Within HSE06, Cu₂O [#224] is found to have a calculated band gap of 2.06 eV. When Cu2O (Pn-3m) is measured, the band gap is 2.1 eV (cuprite). CdAu₅ [#216] was studied in SCAN, where its calculated band gap equals 0.00 eV. Within GW (G0W0@PBE), rocksalt CaS (-1.5% biaxial strain in the (001) plane) is found to have a calculated band gap of 3.94 eV. Experimentally, unstrained CaS (Fm-3m) has a band gap of 4.43 eV (roughly, an indirect gap between Γ and X, at an unstated temperature). Within r2SCAN, ScS [#225] (on the lattice of ScSe) is found to have a calculated band gap of 0.00 eV. In the lab, unstrained ScS (Fm-3m) shows a band gap of 0 eV (metallic, no gap). Within PBE, IrAg [#187] is found to have a calculated band gap of 0.00 eV. Within GW (G0W0@PBE), rocksalt LiBr (at 15 GPa) is found to have a calculated band gap of 7.64 eV. As measured, LiBr (Fm-3m) at ambient pressure has an optical gap of 7.2 eV (lowest absorption peak). Within HSE06@PBE, Rb₂IF [#123] is found to have a calculated band gap of 5.20 eV. B1 CsF (at 6 GPa) was studied in HSE06@PBE, where its calculated band gap equals 7.37 eV. Measurements on CsF (rock salt, Fm-3m) at ambient pressure find a band gap of 9.8 eV (mostly low-temperature values). Within HSE06@PBE, Li₂ZrN₂ [#164] (+1.6% biaxial strain in the (0001) plane, other dimensions held) is found to have a calculated band gap of 3.08 eV. Within PBEsol0, AgAuS [#63] is found to have a calculated band gap of 1.64 eV. alpha-CaF₂ (at 2 GPa) was studied in r2SCAN, where its calculated band gap equals 8.07 eV. Experiment gives CaF2 (Fm-3m) at ambient pressure a band gap of 12.0 eV. Within HSE06@PBE, 2H-AgInO2 [P63/mmc] is found to have a calculated band gap of 1.55 eV. In the lab, AgInO2 (R-3m) shows a band gap of 2.0 eV. Within GW (G0W0@PBE), rocksalt SrTe (+2.4% biaxial strain in the (110) plane) is found to have a calculated band gap of 2.72 eV. In experiments on unstrained SrTe (Fm-3m), the smallest direct gap is 3.6 eV (optical spectroscopy). La4Bi3Sb [Pm-3m] was studied in PBEsol, where its calculated band gap equals 0.00 eV. Within r2SCAN, A15 Zr3Sn [Pm-3n] is found to have a calculated band gap of 0.00 eV. Experimentally, it has a band gap of 0 eV (A15, a metal, no gap). InAlN₂ [#160] was studied in HSE06@PBE, where its calculated band gap equals 1.91 eV. Experimentally, Al0.5In0.5N (alloy, wurtzite, P63mc) has an optical gap of 2.56 eV (film, sputtered on sapphire, degenerate n-type 10^20-10^21 cm-3, Burstein-Moss shifted). Within vdW-DF-cx, hexagonal MgB₂ (-1.6% uniaxial strain along [0001]) is found to have a calculated band gap of 0.00 eV. Measurements on unstrained MgB2 (P6/mmm) find a band gap of 0 eV (a metal, no gap). Within HSE06@PBE, hexagonal ZnTe [#186] (-2.4% biaxial strain in the (0001) plane) is found to have a calculated band gap of 2.25 eV. Measurements on ZnTe (P63mc) find a band gap of 2.3 eV (nanostructure, micro-photoluminescence of single nanowires at room temperature). Within HSE06, SiGe [Pmma] (-1% biaxial strain in the (001) plane) is found to have a calculated band gap of 0.84 eV. Measurements on Si0.5Ge0.5 (alloy, amorphous) find an optical gap of 1.45 eV (film, hydrogenated a-Si,Ge:H, about 50 at.% Ge, glow discharge, Tauc plot). Within rSCAN, half-Heusler NbFeBi is found to have a calculated band gap of 0.82 eV. Within PBE, ZrHfC [#160] is found to have a calculated band gap of 0.00 eV. B2 LuAu [#221] (+3% biaxial strain in the (001) plane) was studied in r2SCAN, where its calculated band gap equals 0.00 eV. As measured, unstrained LuAu (CsCl type, Pm-3m) has a band gap of 0 eV (a metal, no gap). Within PBEsol, C54 TiSi₂ [#70] (at 8 GPa) is found to have a calculated band gap of 0.00 eV. In the lab, TiSi2 (face-centred orthorhombic, Fddd) at ambient pressure shows a band gap of 0 eV (a metal, no gap). NbRuNiSi₂ [#119] (on the lattice of ZrRuNiSi2) was studied in LDA, where its calculated band gap equals 0.00 eV. Within mBJ, Na2LiY3S6 [C2/m] is found to have a calculated band gap of 3.12 eV. Within GW (G0W0@PBE), CuAu-ordered GaAlN₂ (+1.6% biaxial strain in the (001) plane) is found to have a calculated band gap of 4.23 eV. antifluorite Li2Te [Fm-3m] was studied in PBE0@PBE, where its calculated band gap equals 3.76 eV. Within r2SCAN, MgZnO₂ [#123] (+2.4% biaxial strain in the (110) plane, other dimensions held) is found to have a calculated band gap of 2.06 eV. Experiment gives Mg0.5Zn0.5O (alloy) a band gap of 4.5 eV (film). Within GW (G0W0@PBE), zincblende InP (-1.5% uniaxial strain along [111]) is found to have a calculated band gap of 1.26 eV. Measurements on unstrained InP (zinc blende, F-43m) find a band gap of 1.34 eV (300 K). Within GW (G0W0@PBEsol), w-BN [P63mc] (at 10 GPa) is found to have a calculated band gap of 6.71 eV. In the lab, BN (hexagonal, P63/mmc) at ambient pressure shows a band gap of 6.5 eV (approximate). InAlP₂ [#156] (on the lattice of GaAlP2) was studied in GW (G0W0@PBE), where its calculated band gap equals 2.05 eV. In experiments on Al0.5In0.5P (alloy, F-43m), the smallest direct gap is 2.61 eV (film, 6e+17 carriers per cm³, p-type cladding layer in laser structure, photoreflectance). rocksalt KF (-1% biaxial strain in the (001) plane) was studied in GW (G0W0@LDA), where its calculated band gap equals 10.25 eV. In experiments on unstrained KF (rocksalt, Fm-3m), the band gap is 10.7 eV.